DFT results

1. BaPbSn2O6 in Amm2, orthorhombic, +1% biaxial strain in the (001) plane, other dimensions held: PBE (remark: doubtful) hole mass (harmonic mean over directions) 1.454 m_e
2. Cd2AsBr in P3m1, trigonal, +1% biaxial strain in the (0001) plane, other dimensions held: PBE lowest optical phonon at the zone centre (negative if imaginary) 27.91 cm⁻¹
3. Ti2SiN4 in Cc: PET-OMat-S (machine-learned potential) (remark: doubtful: it relaxed to a cell whose proportions differ from the given one's by over 8%; without LO-TO splitting) highest zone-center phonon frequency 814 cm-1
4. In3GaSe3S in P3m1, trigonal, +0.8% biaxial strain in the (0001) plane: PBE+D3(BJ) strain normal to the (0001) plane -0.502 %
5. rhombohedral KNbO3 in R3m, rhombohedral, +2% biaxial strain in the (0001) plane, other dimensions held: LDA (remark: doubtful) hole mass (harmonic mean over directions) 1.610 m_e
6. GaAl2P3 in I-4m2, tetragonal: PET-MAD-S 1.6 (machine-learned potential) volume 20 Å³/atom
7. MgS in P6_3mc, hexagonal, +2% biaxial strain in the (0001) plane: PBE calculated band gap 3.2 eV
8. Mo6PtNi in P4/mmm: SevenNet-0 (machine-learned potential) (remark: doubtful: it relaxed to a cell whose proportions differ from the given one's by over 8%) formation energy -0.1 eV/atom
9. ScF3 in Pm-3m: PBE0 calculated smallest direct gap 10.15 eV
10. InGa3N4 in P3m1: PBE+D3(BJ) mean electron effective mass 0.12 m_e
11. wurtzite MgO in P63mc: HSE06+D3(BJ)-ATM calculated band gap 5.1 eV; vs expt.: MgO (Fm-3m): band gap = 7.77 eV
12. SrCaSi in Pnma, orthorhombic, +2% biaxial strain in the (001) plane: r²SCAN lattice constant a 8.262 Å, lattice constant b 5.037 Å, lattice constant c 8.959 Å, density 2.775 g/cm³, mean distance to the nearest neighbour 3.120 Å, shortest distance from Sr to its first shell of neighbours 3.249 Å; vs expt.: SrCaSi (Pnma): a = 8.108, b = 4.944, c = 9.17 Å (single crystal, single-crystal X-ray diffraction, on the paper's own axes)